Relaxed structures from a DFT study of Ta on Be's site in BeO (P63mc)

They can include metastable forms and reference structures, such as a clean host or a free molecule. Learned potentials proposed many of the starting structures, and made any amorphous part.

A periodic cell (Be51O52Ta, charge +3), relaxed in DD-RSH-CAM with forces of up to 0.35 eV/Å left:
104
Lattice="6.7271 6.991 0 -2.6908 9.3213 0 4.0363 2.3303 8.741" pbc="T T T"
Be 1.455 4.019 0.042
Be 5.307 6.054 0.042
Be 0.015 6.21 0.006
Be 2.684 6.235 0.002
Be -1.285 8.38 0.046
Be 1.331 8.532 0.006
Be 3.863 8.577 0.046
Be 0.178 10.886 0.043
Be 2.712 10.885 0.004
Be 5.281 11.022 0.046
Be 1.346 13.18 0.003
Be 4.019 13.218 0.004
O 2.704 10.874 1.649
O 4.034 13.215 1.649
O 1.35 3.892 1.655
O 4.03 3.875 1.674
O 0.003 6.214 1.651
O 2.691 6.222 1.651
O 5.368 6.208 1.655
O -1.342 8.534 1.654
O 1.341 8.545 1.652
O 4.025 8.547 1.655
O 6.726 8.545 1.67
O 0.011 10.867 1.655
O 5.38 10.892 1.655
Be 2.68 3.096 2.179
Be 4.012 5.445 2.171
Be 1.346 5.468 2.198
Be 0.02 7.751 2.207
Be 2.664 7.768 2.203
Be 1.375 10.082 2.197
Be 4.033 10.106 2.209
Be 2.715 12.415 2.159
Be 5.384 12.459 2.202
Be 4.037 14.748 2.205
Be 5.28 7.718 2.254
Be -1.249 10.032 2.254
Be 6.722 10.216 2.253
O 2.693 3.106 3.843
O 1.345 5.442 3.83
O 4.035 5.431 3.842
O 0.002 7.766 3.84
O 2.689 7.77 3.835
O 5.375 7.764 3.837
O 8.08 7.762 3.837
O 1.349 10.094 3.829
O 4.039 10.097 3.834
O 6.727 10.108 3.836
O 2.691 12.429 3.839
O 5.384 12.432 3.834
O 4.039 14.76 3.832
Be 4.04 3.88 4.037
Be 2.692 10.849 4.348
Be 4.061 13.215 4.348
Be 1.33 3.908 4.358
Be 2.667 6.232 4.35
Be 5.405 6.217 4.358
Be 1.342 8.541 4.371
Be 4.025 8.548 4.379
Be 6.728 8.548 4.37
Be 0.011 10.849 4.358
Be 5.369 10.885 4.378
Be 6.727 13.211 4.371
Be 5.389 15.521 4.378
O 2.683 6.229 6.001
O 5.395 6.221 6.003
O 4.038 8.541 6.021
O 6.731 8.549 6.013
O 9.41 8.531 6.002
O 1.34 8.553 6.024
O 2.691 10.86 6.001
O 5.376 10.877 6.02
O 8.06 10.883 6.001
O 4.053 13.208 6.002
O 6.738 13.207 6.024
O 5.377 15.527 6.023
Be 2.583 3.047 6.416
O 4.036 3.883 6.394
Be 4.036 5.561 6.415
Be 2.798 12.366 6.41
Be 8.051 7.742 6.543
Be 2.68 7.799 6.543
Be 5.391 7.793 6.541
Be 1.341 10.088 6.533
Be 4.051 10.079 6.543
Be 6.701 10.097 6.541
Be 5.415 12.423 6.543
Be 8.068 12.441 6.534
Be 4.05 14.757 6.535
Be 6.729 14.759 6.551
O 6.703 5.408 8.221
O 4.041 5.69 8.192
O 8.039 7.716 8.212
O 2.665 7.821 8.207
O 5.407 7.801 8.203
O 9.195 9.97 8.19
O 4.052 10.061 8.204
O 6.686 10.103 8.202
O 2.91 12.304 8.192
O 5.442 12.424 8.207
O 8.112 12.42 8.216
O 6.727 14.76 8.217
O 8.061 17.128 8.217
Ta 4.03 3.887 8.526

A periodic cell (Be51O52Ta, charge +2, net moment 1 μB), relaxed in DD-RSH-CAM with forces of up to 0.16 eV/Å left:
104
Lattice="6.7271 6.991 0 -2.6908 9.3213 0 4.0363 2.3303 8.741" pbc="T T T"
Be 1.425 3.996 0.027
Be 5.29 6.059 0.039
Be 0.014 6.216 0.004
Be 2.678 6.224 0.005
Be -1.277 8.431 0.029
Be 1.33 8.537 0.005
Be 3.861 8.561 0.039
Be 0.15 10.874 0.029
Be 2.72 10.887 0.007
Be 5.331 11.002 0.027
Be 1.338 13.173 0.003
Be 4.023 13.221 0.007
O 0.003 6.216 1.649
O -1.342 8.542 1.647
O 5.387 10.886 1.647
O 1.352 3.887 1.655
O 4.033 3.875 1.663
O 2.693 6.217 1.656
O 5.366 6.206 1.657
O 1.342 8.546 1.651
O 4.025 8.546 1.654
O 6.724 8.542 1.746
O 0.009 10.872 1.656
O 2.705 10.879 1.653
O 4.033 13.214 1.652
Be 2.692 3.103 2.187
Be 4.016 5.43 2.19
Be 1.344 5.454 2.193
Be 0.013 7.761 2.2
Be 2.671 7.766 2.201
Be -1.304 10.066 2.236
Be 1.364 10.089 2.192
Be 4.038 10.106 2.197
Be 6.723 10.149 2.233
Be 2.7 12.426 2.178
Be 5.388 12.447 2.194
Be 4.038 14.754 2.195
Be 5.325 7.74 2.251
O 1.345 5.442 3.83
O 0.002 7.768 3.838
O 2.69 7.772 3.836
O 5.373 7.765 3.848
O 8.079 7.761 3.844
O 1.35 10.095 3.829
O 4.042 10.098 3.831
O 6.726 10.107 3.843
O 5.386 12.431 3.83
O 4.041 14.763 3.827
O 2.696 3.109 3.859
O 4.036 5.428 3.856
O 2.689 12.432 3.853
Be 4.041 3.882 4.228
Be 2.695 10.855 4.349
Be 4.06 13.216 4.349
Be 1.326 3.904 4.354
Be 2.674 6.229 4.354
Be 5.402 6.218 4.363
Be 1.343 8.544 4.368
Be 4.029 8.548 4.377
Be 6.729 8.548 4.373
Be 0.006 10.849 4.354
Be 5.375 10.883 4.372
Be 6.73 13.211 4.367
Be 5.388 15.526 4.374
O 2.682 6.238 6
O 5.406 6.229 5.999
O 4.039 8.543 6.022
O 9.407 8.522 5.998
O 1.341 8.558 6.023
O 6.733 8.552 6.019
O 2.696 10.855 5.998
O 5.374 10.88 6.019
O 8.05 10.886 5.998
O 4.066 13.21 5.993
O 6.744 13.209 6.021
O 5.382 15.525 6.021
O 4.035 3.883 6.28
Be 9.299 10.032 6.412
Be 4.043 5.583 6.467
Be 8.051 7.738 6.544
Be 2.679 7.801 6.546
Be 5.395 7.791 6.545
Be 1.342 10.097 6.536
Be 4.049 10.08 6.545
Be 6.696 10.1 6.544
Be 2.82 12.36 6.459
Be 5.419 12.43 6.545
Be 8.076 12.441 6.537
Be 4.052 14.756 6.54
Be 6.732 14.761 6.551
O 4.066 5.716 8.145
O 2.955 12.313 8.146
O 6.715 5.412 8.214
O 8.03 7.703 8.209
O 2.665 7.825 8.206
O 5.405 7.806 8.204
O 9.117 9.93 8.166
O 4.052 10.064 8.203
O 6.668 10.099 8.204
O 5.454 12.428 8.208
O 8.122 12.413 8.213
O 6.734 14.761 8.213
O 8.058 17.142 8.215
Ta 3.971 3.838 8.49

A periodic cell (Be51O52Ta, charge +1, net moment 2 μB), relaxed in DD-RSH-CAM with forces of up to 0.41 eV/Å left:
104
Lattice="6.7271 6.991 0 -2.6908 9.3213 0 4.0363 2.3303 8.741" pbc="T T T"
Be 1.398 3.999 0.017
Be 5.285 6.112 0.018
Be 0.013 6.213 0.001
Be 2.687 6.228 0.004
Be -1.27 8.443 0.014
Be 1.336 8.535 0.002
Be 3.91 8.532 0.014
Be 0.137 10.844 0.017
Be 2.731 10.881 0.007
Be 5.341 11.008 0.015
Be 1.329 13.169 0.007
Be 4.013 13.236 0.007
O -1.342 8.542 1.647
O 4.031 8.546 1.647
O 5.386 10.888 1.647
O 1.35 3.888 1.654
O 4.03 3.874 1.661
O 0.002 6.214 1.65
O 2.694 6.217 1.658
O 5.367 6.21 1.654
O 1.342 8.544 1.651
O 0.008 10.869 1.654
O 2.703 10.879 1.655
O 4.028 13.215 1.655
O 6.726 8.545 1.825
Be 2.693 3.103 2.195
Be 1.345 5.448 2.191
Be 4.024 5.428 2.198
Be 0.007 7.763 2.194
Be 2.683 7.768 2.192
Be 5.357 7.758 2.237
Be -1.326 10.082 2.237
Be 1.358 10.091 2.189
Be 4.042 10.102 2.188
Be 6.726 10.124 2.237
Be 2.69 12.429 2.191
Be 5.383 12.442 2.191
Be 4.034 14.761 2.187
O 1.344 5.444 3.828
O 0.002 7.766 3.836
O 2.688 7.773 3.831
O 1.349 10.093 3.826
O 4.043 10.096 3.829
O 5.385 12.432 3.83
O 4.04 14.763 3.826
O 2.695 3.108 3.858
O 4.034 5.426 3.859
O 5.368 7.762 3.857
O 8.083 7.756 3.858
O 6.725 10.114 3.857
O 2.685 12.432 3.856
Be 2.694 10.857 4.349
Be 4.052 13.213 4.349
Be 1.333 3.899 4.362
Be 4.036 3.881 4.359
Be 2.677 6.227 4.353
Be 5.394 6.217 4.361
Be 1.342 8.545 4.367
Be 4.031 8.544 4.373
Be 6.728 8.547 4.371
Be 0.005 10.856 4.361
Be 5.376 10.883 4.373
Be 6.729 13.209 4.366
Be 5.386 15.526 4.375
O 2.674 6.244 5.992
O 5.407 6.232 5.997
O 4.038 8.539 6.021
O 9.406 8.516 5.996
O 1.335 8.556 6.019
O 6.733 8.552 6.021
O 2.696 10.844 5.99
O 5.372 10.879 6.02
O 8.046 10.889 5.997
O 4.07 13.208 5.99
O 6.741 13.209 6.018
O 5.378 15.52 6.024
O 4.037 3.884 6.169
Be 4.037 5.582 6.48
Be 8.055 7.738 6.549
Be 2.674 7.801 6.548
Be 5.396 7.789 6.548
Be 9.293 10.027 6.482
Be 1.338 10.1 6.541
Be 4.047 10.077 6.548
Be 6.702 10.102 6.547
Be 2.817 12.355 6.476
Be 5.417 12.428 6.548
Be 8.078 12.438 6.541
Be 4.041 14.749 6.543
Be 6.728 14.759 6.554
O 4.039 5.795 8.119
O 9.108 9.92 8.12
O 3.003 12.251 8.116
O 6.696 5.398 8.212
O 8.026 7.693 8.209
O 2.65 7.844 8.206
O 5.415 7.816 8.205
O 4.062 10.046 8.202
O 6.668 10.101 8.204
O 5.47 12.427 8.207
O 8.122 12.42 8.209
O 6.727 14.76 8.213
O 8.056 17.137 8.211
Ta 4.03 3.876 8.486

A periodic cell (Be51O52Ta, net moment 3 μB), relaxed in DD-RSH-CAM with forces of up to 0.24 eV/Å left:
104
Lattice="6.7271 6.991 0 -2.6908 9.3213 0 4.0363 2.3303 8.741" pbc="T T T"
Be 1.414 3.98 0.009
Be 5.309 6.113 0.011
Be -1.333 8.538 0.003
Be 3.877 8.523 0.004
Be 1.301 8.55 0
Be 0.113 10.876 0.008
Be 2.744 10.875 0.004
Be 5.408 10.973 0.005
Be 1.345 13.163 0.007
Be 4.029 13.218 0
O 4.027 8.545 1.643
O 1.366 3.897 1.663
O 4.039 3.869 1.669
O 0.006 6.215 1.652
O 2.703 6.221 1.658
O 5.362 6.196 1.666
O -1.34 8.545 1.658
O 1.339 8.548 1.655
O 0.019 10.877 1.662
O 2.713 10.878 1.657
O 5.396 10.89 1.652
O 4.035 13.21 1.657
O 6.738 8.564 1.849
Be 2.696 3.102 2.197
Be 4.032 5.424 2.201
Be 1.353 5.45 2.184
Be 0 7.768 2.185
Be 2.686 7.771 2.191
Be 5.382 7.763 2.217
Be -1.333 10.094 2.219
Be 1.36 10.096 2.186
Be 4.052 10.1 2.183
Be 6.738 10.121 2.228
Be 2.697 12.429 2.194
Be 5.387 12.44 2.186
Be 4.038 14.765 2.18
O 1.35 5.45 3.827
O 0.005 7.765 3.834
O 2.692 7.771 3.833
O 1.356 10.093 3.826
O 4.043 10.097 3.832
O 5.387 12.435 3.83
O 4.042 14.762 3.825
O 2.696 3.108 3.861
O 4.034 5.419 3.863
O 5.367 7.761 3.859
O 8.086 7.753 3.857
O 6.723 10.123 3.863
O 2.684 12.432 3.858
Be 1.332 3.903 4.356
Be 4.031 3.878 4.393
Be 2.688 6.223 4.363
Be 5.394 6.215 4.364
Be 1.347 8.543 4.365
Be 4.036 8.544 4.376
Be 6.731 8.548 4.361
Be 0.005 10.852 4.355
Be 2.695 10.864 4.361
Be 5.375 10.886 4.376
Be 4.05 13.215 4.354
Be 6.733 13.21 4.366
Be 5.389 15.527 4.372
O 2.685 6.238 6
O 5.42 6.233 5.992
O 1.344 8.544 6.01
O 4.04 8.543 6.025
O 6.736 8.554 6.019
O 2.689 10.854 5.999
O 5.359 10.885 6.022
O 8.025 10.896 5.98
O 4.071 13.217 5.985
O 6.744 13.209 6.016
O 5.388 15.517 6.018
O 6.714 17.817 5.978
O 4.013 3.876 6.157
Be 4.059 5.569 6.524
Be 9.257 10.005 6.465
Be 1.338 10.09 6.546
Be 6.687 10.106 6.549
Be 2.804 12.38 6.521
Be 8.085 12.434 6.545
Be 8.058 7.731 6.556
Be 2.683 7.79 6.555
Be 5.401 7.788 6.558
Be 4.03 10.088 6.563
Be 5.411 12.436 6.558
Be 4.05 14.753 6.55
Be 6.736 14.755 6.556
O 4.114 5.816 8.119
O 8.967 9.846 8.056
O 3.034 12.323 8.114
O 6.74 5.423 8.205
O 8.027 7.668 8.212
O 2.665 7.825 8.206
O 5.425 7.835 8.208
O 4.026 10.069 8.208
O 6.62 10.111 8.203
O 5.478 12.439 8.212
O 8.134 12.413 8.203
O 6.743 14.744 8.211
O 8.049 17.072 8.188
Ta 3.884 3.804 8.492
Be 4.047 8.557 8.739
Be 6.73 8.559 8.74

A periodic cell (Be51O52Ta, charge -2, net moment 1 μB), relaxed in DD-RSH-CAM:
104
Lattice="6.7271 6.991 0 -2.6908 9.3213 0 4.0363 2.3303 8.741" pbc="T T T"
Be -1.39 8.583 0.005
Be 0.135 10.886 0.017
Be 2.753 10.862 0.004
Be 5.304 6.085 0.079
Be 3.829 8.529 0.083
O 0.002 6.206 1.648
O 5.393 10.874 1.644
O 1.363 3.882 1.659
O 4.041 3.862 1.664
O 2.689 6.217 1.656
O 5.362 6.174 1.704
O -1.349 8.546 1.662
O 1.313 8.548 1.662
O 3.978 8.557 1.697
O 0.013 10.885 1.671
O 2.704 10.869 1.661
O 4.046 13.188 1.653
O 6.683 8.541 1.753
Be 2.704 3.103 2.219
Be 1.346 5.432 2.184
Be 4.028 5.425 2.202
Be -0.017 7.766 2.188
Be 2.659 7.769 2.209
Be 5.369 7.768 2.194
Be -1.383 10.108 2.169
Be 1.339 10.094 2.207
Be 4.04 10.1 2.197
Be 6.725 10.073 2.183
Be 2.708 12.421 2.189
Be 5.391 12.421 2.178
Be 4.039 14.748 2.178
O 1.357 5.43 3.827
O 4.043 5.462 3.815
O -0.008 7.749 3.822
O 2.69 7.765 3.825
O 5.368 7.778 3.842
O 8.066 7.762 3.832
O 1.343 10.093 3.838
O 4.044 10.097 3.831
O 6.73 10.103 3.841
O 2.726 12.421 3.81
O 5.407 12.415 3.817
O 4.048 14.757 3.822
O 2.718 3.119 3.877
Be 1.35 3.873 4.386
Be 4.115 3.929 4.412
Be 2.696 6.218 4.358
Be 5.407 6.236 4.357
Be 1.34 8.529 4.417
Be 4.028 8.545 4.374
Be 6.726 8.548 4.365
Be -0.008 10.861 4.391
Be 2.683 10.867 4.369
Be 5.381 10.873 4.374
Be 4.075 13.205 4.361
Be 6.747 13.193 4.379
Be 5.394 15.529 4.362
O 4.429 4.142 5.927
O 2.719 6.208 5.973
O 5.481 6.326 5.981
O 1.346 8.39 5.963
O 4.03 8.549 6.016
O 9.3 8.492 5.985
O 6.718 8.563 6.026
O 2.713 10.897 5.968
O 5.346 10.872 6.016
O 7.977 10.859 6.006
O 4.186 13.227 5.971
O 6.775 13.159 6.016
O 5.405 15.506 6.001
Be 4.118 5.579 6.459
Be 2.653 7.779 6.526
Be 2.828 12.426 6.505
Be 6.782 14.739 6.532
Be 4.078 14.754 6.524
Be 8.054 7.699 6.561
Be 5.397 7.811 6.556
Be 3.983 10.096 6.557
Be 6.655 10.103 6.559
Be 5.444 12.428 6.557
Be 8.143 12.377 6.555
Be 9.106 9.93 6.72
Be 1.282 10.84 6.813
O 4.122 5.756 8.099
O 3.127 12.336 8.106
Ta 3.863 3.709 8.159
O 6.747 5.42 8.197
O 8.005 7.632 8.217
O 2.676 7.781 8.2
O 5.407 7.822 8.214
O 3.992 10.061 8.207
O 6.562 10.112 8.215
O 5.501 12.431 8.222
O 8.138 12.393 8.222
O 6.74 14.713 8.213
O 8.022 17.007 8.249
O 8.825 9.798 8.306
Be 5.442 6.28 8.739
Be 4.027 8.55 8.726
Be 6.722 8.555 8.738
Be 5.295 10.88 8.739
Be 9.458 13.256 8.731
Be 5.383 15.475 8.738
Be 8.071 15.512 8.706

A periodic cell (Be51O52Ta, charge -3), relaxed in DD-RSH-CAM with forces of up to 0.20 eV/Å left:
104
Lattice="6.7271 6.991 0 -2.6908 9.3213 0 4.0363 2.3303 8.741" pbc="T T T"
Be 1.375 4.008 0.095
Be 5.292 6.129 0.094
Be -1.267 8.449 0.115
Be 3.913 8.524 0.114
Be 0.128 10.818 0.097
Be 5.347 11.008 0.115
O 4.038 3.879 1.619
O 2.684 6.247 1.616
O 2.699 10.852 1.613
O 4.051 13.213 1.611
O 1.377 3.935 1.71
O 0.006 6.201 1.65
O 5.397 6.173 1.712
O -1.34 8.482 1.739
O 1.328 8.541 1.651
O 3.983 8.572 1.745
O 0.053 10.871 1.71
O 5.332 10.911 1.746
O 6.731 8.553 1.797
Be 2.675 3.093 2.142
Be 4.025 5.47 2.125
Be 2.731 12.401 2.082
Be 1.351 5.463 2.211
Be 0.006 7.749 2.231
Be 2.668 7.778 2.218
Be 5.377 7.77 2.21
Be -1.339 10.083 2.214
Be 1.365 10.087 2.207
Be 4.017 10.111 2.234
Be 6.72 10.116 2.211
Be 5.377 12.448 2.215
Be 4.039 14.731 2.227
O 2.633 3.077 3.704
O 4.02 5.502 3.686
O 2.753 12.383 3.659
O 1.345 5.457 3.828
O 0.012 7.761 3.828
O 2.689 7.769 3.83
O 8.074 7.763 3.838
O 1.359 10.087 3.826
O 5.381 12.435 3.828
O 4.034 14.744 3.843
Be 4.042 3.878 3.943
O 5.377 7.772 3.851
O 4.036 10.091 3.857
O 6.713 10.118 3.852
Be 1.341 3.902 4.349
Be 5.385 6.211 4.348
Be 0.004 10.867 4.347
Be 2.685 6.218 4.357
Be 1.344 8.526 4.438
Be 4.029 8.537 4.388
Be 6.734 8.548 4.373
Be 2.686 10.867 4.353
Be 5.377 10.889 4.387
Be 4.035 13.201 4.353
Be 6.716 13.221 4.438
Be 5.399 15.536 4.434
O 4.056 3.881 5.388
O 9.406 8.606 5.948
O 2.757 6.196 5.954
O 5.36 6.227 5.953
O 1.373 8.394 5.982
O 4.041 8.541 6.02
O 6.728 8.556 6.015
O 2.715 10.888 5.955
O 5.373 10.872 6.019
O 8.076 10.854 5.952
O 3.989 13.154 5.954
O 6.583 13.257 5.98
O 5.498 15.63 5.98
Be 2.921 3.232 6.297
Be 4.042 5.181 6.303
Be 2.476 12.554 6.312
Be 2.663 7.733 6.521
Be 5.388 7.743 6.526
Be 8.116 7.76 6.51
Be 4.009 10.106 6.535
Be 6.75 10.122 6.528
Be 5.368 12.467 6.517
Be 6.728 14.756 6.476
Be 6.123 5.084 6.776
Be 1.345 10.799 6.774
Be 8.696 12.073 6.783
O 8.039 7.703 8.209
O 2.652 7.829 8.212
O 5.424 7.814 8.195
O 4.049 10.034 8.21
O 6.664 10.123 8.202
O 5.456 12.426 8.206
O 6.73 14.755 8.21
Ta 4.03 3.881 8.269
O 6.67 5.385 8.281
O 8.147 12.403 8.282
O 8.06 17.162 8.273
O 4.03 5.828 8.508
O 9.073 9.911 8.508
O 3.018 12.226 8.499
Be 4.045 8.523 8.721
Be 6.733 8.574 8.703
Be 5.354 10.874 8.722
Be 6.773 13.196 8.677
Be 5.361 15.494 8.67
Be 8.055 15.577 8.678

A periodic cell (Be51O52Ta, charge -4, net moment 1 μB), relaxed in DD-RSH-CAM with forces of up to 0.11 eV/Å left:
104
Lattice="6.7271 6.991 0 -2.6908 9.3213 0 4.0363 2.3303 8.741" pbc="T T T"
Be 1.365 3.948 0.078
Be 5.303 6.133 0.113
Be -1.265 8.429 0.104
Be 3.901 8.535 0.131
Be 0.075 10.834 0.075
Be 5.326 11.019 0.11
O 4.043 3.883 1.626
O 0.009 6.19 1.649
O 2.689 6.248 1.617
O 1.319 8.54 1.647
O 2.688 10.858 1.614
O 4.053 13.207 1.616
O 1.379 3.927 1.709
O 5.404 6.148 1.738
O -1.344 8.472 1.74
O 0.043 10.873 1.705
O 3.955 8.59 1.77
O 6.718 8.55 1.805
O 5.318 10.91 1.753
Be 2.674 3.09 2.133
Be 4.027 5.464 2.131
Be 2.729 12.404 2.084
Be 1.355 5.454 2.201
Be 0.001 7.745 2.222
Be 2.658 7.781 2.22
Be 5.368 7.767 2.184
Be -1.347 10.087 2.193
Be 1.353 10.091 2.196
Be 4.004 10.118 2.241
Be 6.719 10.11 2.191
Be 5.375 12.442 2.213
Be 4.043 14.723 2.234
O 2.635 3.079 3.701
O 4.015 5.502 3.691
O 2.754 12.382 3.66
O 1.344 5.456 3.822
O 0.014 7.758 3.818
O 2.685 7.765 3.83
O 5.373 7.772 3.847
O 8.074 7.764 3.828
O 1.357 10.086 3.819
O 6.71 10.12 3.846
O 5.382 12.434 3.826
O 4.039 14.741 3.847
Be 4.042 3.879 3.946
O 4.032 10.093 3.864
Be 1.337 3.901 4.349
Be 0.002 10.868 4.344
Be 2.683 6.215 4.363
Be 5.39 6.212 4.353
Be 1.343 8.523 4.434
Be 4.03 8.533 4.388
Be 6.732 8.548 4.363
Be 2.682 10.866 4.364
Be 5.375 10.888 4.389
Be 4.037 13.202 4.365
Be 6.715 13.221 4.435
Be 5.403 15.54 4.428
O 4.061 3.883 5.39
O 5.375 6.236 5.946
O 9.407 8.613 5.937
O 8.066 10.86 5.943
O 2.757 6.199 5.951
O 1.377 8.38 5.968
O 4.046 8.535 6.016
O 6.733 8.56 6.007
O 2.715 10.876 5.956
O 5.372 10.871 6.017
O 3.997 13.153 5.952
O 6.574 13.264 5.97
O 5.525 15.647 5.963
Be 2.932 3.239 6.299
Be 4.052 5.185 6.314
Be 2.484 12.565 6.331
Be 2.663 7.728 6.521
Be 5.4 7.736 6.53
Be 8.131 7.767 6.505
Be 4.005 10.099 6.537
Be 6.751 10.128 6.526
Be 5.364 12.475 6.523
Be 6.733 14.759 6.47
Be 6.074 5.058 6.825
Be 1.345 10.866 6.804
Be 8.743 12.045 6.806
O 8.057 7.716 8.202
O 2.641 7.844 8.205
O 5.445 7.805 8.19
O 4.062 10.003 8.204
O 6.662 10.127 8.196
O 5.459 12.431 8.2
O 6.745 14.76 8.207
Ta 4.023 3.893 8.266
O 6.748 5.422 8.264
O 8.131 12.412 8.285
O 8.058 17.15 8.276
O 3.996 5.891 8.508
O 3.056 12.166 8.483
O 9.049 9.907 8.637
Be 4.057 8.496 8.711
Be 6.744 8.572 8.696
Be 5.344 10.88 8.709
Be 6.765 13.2 8.668
Be 5.384 15.508 8.658
Be 8.057 15.584 8.671

A periodic cell (Be51O52Ta, charge -5), relaxed in DD-RSH-CAM with forces of up to 0.27 eV/Å left:
104
Lattice="6.7271 6.991 0 -2.6908 9.3213 0 4.0363 2.3303 8.741" pbc="T T T"
Be 1.325 3.517 0.134
Be 5.31 6.151 0.116
Be -1.252 8.4 0.099
Be 3.906 8.54 0.125
Be 5.29 11.04 0.105
Be -0.363 11.063 0.146
O 4.041 3.881 1.64
O 0.004 6.19 1.641
O 2.679 6.234 1.612
O 1.316 8.54 1.635
O 2.677 10.865 1.612
O 4.055 13.209 1.621
O 1.355 3.899 1.731
O 5.396 6.134 1.746
O -1.347 8.475 1.741
O 0.007 10.874 1.729
O 6.688 8.534 1.84
O 3.935 8.593 1.775
O 5.31 10.908 1.756
Be 4.015 5.457 2.132
Be 2.724 12.404 2.087
Be 2.662 3.088 2.158
Be 1.343 5.437 2.17
Be 0.007 7.746 2.205
Be 2.643 7.773 2.208
Be 5.343 7.757 2.178
Be -1.364 10.093 2.214
Be 1.336 10.094 2.157
Be 3.989 10.119 2.238
Be 6.709 10.096 2.213
Be 5.38 12.441 2.21
Be 4.041 14.723 2.236
O 2.646 3.086 3.725
O 4.012 5.502 3.696
O 2.757 12.383 3.668
O 1.342 5.45 3.814
O 0.013 7.761 3.803
O 2.678 7.761 3.823
O 8.071 7.766 3.838
O 1.353 10.088 3.812
O 5.384 12.433 3.823
O 4.044 14.746 3.849
O 5.364 7.769 3.852
O 4.027 10.094 3.862
O 6.708 10.118 3.857
Be 4.052 3.885 3.959
Be 1.339 3.905 4.362
Be 2.676 6.211 4.362
Be 5.388 6.215 4.36
Be 1.342 8.524 4.425
Be 4.023 8.53 4.388
Be 6.728 8.546 4.374
Be 0.008 10.871 4.353
Be 2.679 10.864 4.364
Be 5.373 10.886 4.395
Be 4.044 13.205 4.371
Be 6.717 13.223 4.426
Be 5.413 15.544 4.43
O 4.103 3.901 5.401
O 5.381 6.236 5.944
O 9.426 8.628 5.943
O 4.007 13.159 5.949
O 2.758 6.194 5.951
O 1.389 8.382 5.957
O 4.039 8.536 6.002
O 6.748 8.564 5.998
O 2.719 10.881 5.958
O 5.373 10.854 6.003
O 8.075 10.865 5.952
O 6.575 13.277 5.952
O 5.547 15.666 5.954
Be 2.984 3.264 6.322
Be 4.076 5.207 6.341
Be 2.522 12.568 6.363
Be 2.671 7.729 6.521
Be 8.142 7.782 6.508
Be 4.013 10.094 6.545
Be 6.757 10.128 6.536
Be 6.743 14.764 6.463
Be 5.406 7.74 6.559
Be 5.384 12.472 6.555
Be 6.137 5.09 6.839
Be 1.357 10.872 6.814
Be 8.75 12.045 6.821
O 5.442 7.861 8.14
O 5.537 12.366 8.136
O 6.891 5.487 8.192
O 8.091 7.743 8.197
O 2.627 7.868 8.197
O 4.065 9.991 8.2
O 6.694 10.111 8.194
O 6.776 14.763 8.195
Ta 4.069 3.913 8.297
O 8.133 12.42 8.288
O 8.058 17.152 8.28
O 3.929 5.933 8.444
O 3.071 12.103 8.417
Be 6.735 13.183 8.643
Be 4.09 8.47 8.679
Be 6.725 8.55 8.673
O 9.084 9.934 8.69
Be 5.356 10.901 8.67
Be 5.438 15.534 8.653
Be 8.057 15.59 8.669

A periodic cell (Be51O52Ta, charge -1, net moment 2 μB), relaxed in DD-RSH-CAM with forces of up to 0.48 eV/Å left:
104
Lattice="6.7271 6.991 0 -2.6908 9.3213 0 4.0363 2.3303 8.741" pbc="T T T"
Be 0.018 6.21 0.005
Be 2.742 6.27 0.009
Be 1.316 13.165 0.011
Be 3.982 13.251 0.004
Be 1.425 4.072 0.088
Be 5.302 11.049 0.073
O -1.352 8.531 1.645
O 4.043 8.552 1.642
O -0.001 10.859 1.642
O 1.382 3.93 1.704
O 4.033 3.872 1.669
O 0.005 6.214 1.664
O 2.718 6.232 1.677
O 5.376 6.211 1.659
O 1.347 8.539 1.651
O 2.686 10.872 1.653
O 5.35 10.923 1.695
O 4.016 13.22 1.664
O 6.738 8.604 1.765
Be 2.693 3.095 2.2
Be 4.044 5.428 2.22
Be 1.365 5.467 2.219
Be -0.003 7.769 2.184
Be 2.709 7.778 2.188
Be 5.403 7.794 2.172
Be -1.369 10.106 2.173
Be 1.342 10.088 2.174
Be 4.038 10.098 2.183
Be 6.727 10.124 2.204
Be 2.686 12.421 2.195
Be 5.375 12.453 2.208
Be 4.024 14.768 2.188
O 2.676 3.072 3.833
O 8.06 7.739 3.828
O -0.005 7.761 3.834
O 2.699 7.772 3.835
O 5.377 7.765 3.837
O 1.344 10.075 3.813
O 4.05 10.081 3.826
O 2.706 12.394 3.829
O 5.389 12.436 3.843
O 4.026 14.752 3.835
O 4.039 5.404 3.886
O 1.358 5.455 3.852
O 6.726 10.12 3.853
Be -0.017 10.826 4.348
Be 2.699 10.828 4.348
Be 4.036 3.8 4.431
Be 1.346 3.889 4.363
Be 2.708 6.22 4.394
Be 5.376 6.218 4.385
Be 1.34 8.532 4.361
Be 4.048 8.536 4.372
Be 6.73 8.548 4.354
Be 5.384 10.876 4.372
Be 4.037 13.199 4.359
Be 6.734 13.205 4.383
Be 5.366 15.518 4.374
O 4.034 3.481 5.992
O 2.676 6.299 6.019
O 5.421 6.303 6.014
O 1.315 8.531 6.004
O 4.055 8.532 6.028
O 6.75 8.567 6.013
O 2.73 10.738 5.971
O 5.384 10.87 6.022
O 8.068 10.88 5.985
O 4.048 13.179 5.982
O 6.737 13.196 6.02
O 5.348 15.485 6.021
O 6.673 17.731 5.967
Be 9.329 9.945 6.467
Be 1.325 10.065 6.527
Be 2.776 12.267 6.46
Be 5.4 12.423 6.549
Be 8.046 7.703 6.555
Be 2.657 7.82 6.567
Be 5.43 7.823 6.566
Be 4.06 10.054 6.561
Be 6.74 10.116 6.552
Be 8.128 12.43 6.568
Be 3.973 14.725 6.565
Be 6.705 14.739 6.554
Be 4.057 5.819 6.737
O 9.143 9.836 8.072
O 2.962 12.164 8.077
Ta 4.038 4.132 8.209
O 6.685 5.409 8.224
O 8.034 7.679 8.217
O 2.598 7.904 8.216
O 5.485 7.895 8.221
O 4.078 10.035 8.213
O 6.717 10.139 8.205
O 5.427 12.426 8.202
O 8.063 12.478 8.21
O 6.698 14.758 8.213
O 8.044 17.092 8.188
O 4.041 6.117 8.299
Be 9.366 8.464 8.738
Be 2.724 10.783 8.732
Be 5.388 10.865 8.735
Be 8.085 10.871 8.718
Be 4.07 13.141 8.73
Be 6.725 13.209 8.74
